Computed values

r2SCAN meta-GGA predicts that CaAg₂GeS₄ (I222) has an electronic dielectric constant of 6.27, an ε_ionic of 8.79, an index of refraction (n) of 2.50, a linear birefringence of 0.268, a below-gap reflectance of 0.184 and an electronic polarizability αe of 26.7 Å³ per formula unit.

r2SCAN+U and HSE06 gives BaSrCoO₄ (P2₁/m) (remark: has imaginary modes) an electronic dielectric constant of 3.69, an index of refraction (n) of 1.92, a linear birefringence of 0.049, a below-gap reflectance of 0.099, an electronic polarizability αe of 13.2 Å³ per formula unit and a highest infrared-active longitudinal optical mode frequency of 731 cm^-1.

HSE06 hybrid DFT predicts that spinel manganese gallate has an electronic dielectric constant of 3.71, an index of refraction (n) of 1.93, a linear birefringence of 0.000, a below-gap reflectance of 0.100 and an electronic polarizability αe of 8.55 Å³ per formula unit.

r2SCAN+U and HSE06 gives In₃MoO₇ (P2₁) an electronic dielectric constant of 5.05, an ε_ionic of 32.4, an index of refraction (n) of 2.25, a linear birefringence of 0.102, a below-gap reflectance of 0.147 and an electronic polarizability αe of 18.3 Å³ per formula unit.

HSE06 hybrid DFT gives MgCd₃S₄ (P4̄3m) an electronic dielectric constant of 4.74, an index of refraction (n) of 2.18, a linear birefringence of 0.000, a below-gap reflectance of 0.137 and an electronic polarizability αe of 25.8 Å³ per formula unit.

HSE06 hybrid DFT predicts that Ba₂SrMoO₆ (I4/m) has an electronic dielectric constant of 4.14, an index of refraction (n) of 2.03, a linear birefringence of 0.019, a below-gap reflectance of 0.116 and an electronic polarizability αe of 19.2 Å³ per formula unit.

HSE06 hybrid DFT gives NiPdF₆ (R3̄) an electronic dielectric constant of 3.38, an index of refraction (n) of 1.84, a linear birefringence of 0.055, a below-gap reflectance of 0.087 and an electronic polarizability αe of 9.91 Å³ per formula unit.

HSE06 hybrid DFT gives orthorhombic terbium manganite an electronic dielectric constant of 4.97, an index of refraction (n) of 2.23, a linear birefringence of 0.085, a below-gap reflectance of 0.145 and an electronic polarizability αe of 7.77 Å³ per formula unit. Experiment gives TbMnO3 (Pnma) an electronic permittivity of 5.37 (orthorhombic distorted perovskite, single crystal, along b, infrared reflectivity).

HSE06 hybrid DFT gives C18H6Ca3O12 (R-3) an electronic dielectric constant of 2.81, an index of refraction (n) of 1.68, a linear birefringence of 0.339, a below-gap reflectance of 0.064 and an electronic polarizability αe of 39.3 Å³ per formula unit.

HSE06 hybrid DFT gives Zr₂Pt₂InSb (I4̄2d) an electronic dielectric constant of 15.3, an index of refraction (n) of 3.91, a linear birefringence of 0.003, a below-gap reflectance of 0.351 and an electronic polarizability αe of 25.6 Å³ per formula unit.

HSE06 hybrid DFT predicts that SeS2 (P1) has an electronic dielectric constant of 4.77, an index of refraction (n) of 2.18, a linear birefringence of 0.378, a below-gap reflectance of 0.138 and an electronic polarizability αe of 10.9 Å³ per formula unit.

HSE06 hybrid DFT gives Sc2GeO5 (C2/c) an electronic dielectric constant of 3.52, an index of refraction (n) of 1.88, a linear birefringence of 0.031, a below-gap reflectance of 0.093 and an electronic polarizability αe of 10.9 Å³ per formula unit.

r2SCAN+U+rVV10 and HSE06 gives titanium oxybromide (Pmmn) an electronic dielectric constant of 4.10, an ε_ionic of 7.12, an index of refraction (n) of 2.02, a linear birefringence of 0.162, a below-gap reflectance of 0.115 and an electronic polarizability αe of 6.86 Å³ per formula unit.

r2SCAN meta-GGA predicts that shandite-type Co₃InSnS₂ has an electronic dielectric constant of 30.4, an ε_ionic of 21.5, an index of refraction (n) of 5.51, a linear birefringence of 1.845, a below-gap reflectance of 0.480 and an electronic polarizability αe of 23.3 Å³ per formula unit.

HSE06 hybrid DFT predicts that GaNbF₆ (R3̄) has an electronic dielectric constant of 2.43, an index of refraction (n) of 1.56, a linear birefringence of 0.054, a below-gap reflectance of 0.048 and an electronic polarizability αe of 10.9 Å³ per formula unit.

r2SCAN+U+rVV10 and HSE06 gives Rb2CoCl4 (Pnma) an electronic dielectric constant of 2.57, an ε_ionic of 5.30, an index of refraction (n) of 1.60, a linear birefringence of 0.023, a below-gap reflectance of 0.054 and an electronic polarizability αe of 16.8 Å³ per formula unit.